| Compound | Space group | Case | Method | Remark | Volume [Å³/atom] | observed |
|---|---|---|---|---|---|---|
| Al2SSeTe | P1 | - | PBEsol | doubtful: it relaxed to a cell whose proportions differ from the given one's by over 8% | 25.9 | - |
| La2CoAg | P2/m | - | PBEsol | - | 23.2 | - |
| SiSb | R3m | - | LDA | - | 26.9 | - |
| ordered HfS1.2Te0.8 | P3m1 | +0.75% biaxial strain in the (0001) plane | rev-vdW-DF2 | - | 25.4 | - |
| ZrV2CrC4 | R3m | - | r2SCAN | doubtful | 9.9 | - |
| AgAsF4 | Pmn21 | - | LDA | - | 11.9 | - |
| CSe2 | P42/mnm | - | r2SCAN+D3(BJ) | - | 30.7 | - |
| AgGaSTe | P3m1 | - | LDA | - | 22.5 | - |
| TaAg5 | P-62m | - | PET-OMat-S (machine-learned potential) | - | 17.5 | - |
| ordered MgP0.5Sb1.5 | Cmc21 | - | HSE06 | - | 31.0 | - |
| ordered SrHf0.5Ti0.5O3 | P4/mmm | at 10 GPa | PBEsol | - | 12.2 | - |
| C5H10N2NiO8 | P-1 | at 2 GPa | rVV10 | - | 8.7 | C5H10N2NiO8 (P-1) at ambient pressure: volume 9.37 Å³/atom (200 K, diffraction) |
| Ba2Hf2ZrO8 | C2/m | - | MACE-MPA-0 (machine-learned potential) | - | 16.9 | - |
| Rb2CuAuI6 | I4/mmm | - | PBEsol | - | 37.5 | - |
| MoIrNi | P21/m | -1.5% biaxial strain in the (001) plane | HSE06 | - | 13.0 | - |
| Hf6VSb2 | P-62m | at 1.5 GPa | BEEF-vdW | - | 21.0 | - |
| Cd2SnSSe2 | P-3m1 | - | PET-MAD-S 1.6 (machine-learned potential) | - | 23.3 | - |
| Sr2Nb2O7 | Cmc21 | -2% uniaxial strain along [100] | PBEsol | - | 13.7 | unstrained Sr2Nb2O7 (Cmc21): volume 13.58 Å³/atom (diffraction) |
| TiAgGa | P63/mmc | - | rSCAN | - | 16.2 | - |
| pyrochlore Bi2Ir2O7 | - | -0.8% uniaxial strain along [111] | r2SCAN | - | 12.6 | - |
| YN2 | Fm-3m | - | PET-OMat-S (machine-learned potential) | - | 14.0 | - |
| Ti3NO2 | P-3m1 | - | HISS | - | 9.5 | - |
| PdTe | P63mc | - | HSEsol | doubtful: it relaxed to a cell whose proportions differ from the given one's by over 8% | 24.0 | PdTe (P63/mmc): volume 21.17 Å³/atom (diffraction) |
| Ga2Te2S3 | C2/m | - | MACE-MPA-0+D3(BJ) (machine-learned potential) | - | 26.4 | - |
| ordered Mg0.5Hg0.5BeTe2 | R3m | - | PBEsol | - | 27.6 | - |
| AgCuAl2S4 | I-42m | at 5 GPa | r2SCAN | - | 18.6 | - |
| pseudobrookite-type Al2TiO5 | - | +1.2% biaxial strain in the (001) plane | SevenNet-0 (machine-learned potential) | - | 10.6 | - |
| ReMoPAs3 | Cm | - | HSE06 | - | 15.8 | - |
| antifluorite Mg2Ge | - | +1% biaxial strain in the (111) plane | vdW-DF2 | - | 23.1 | - |
| SbNS2F6 | C2/m | - | r2SCAN+D3(BJ) | doubtful: two programs disagree under rev-vdW-DF2 | 16.1 | - |
| CaMn2O5 | Pmmn | - | SevenNet-l3i5 (machine-learned potential) | not the ground state; doubtful | 10.9 | - |
| La3Cu2Sn4 | C2/m | - | PBEsol | - | 25.6 | - |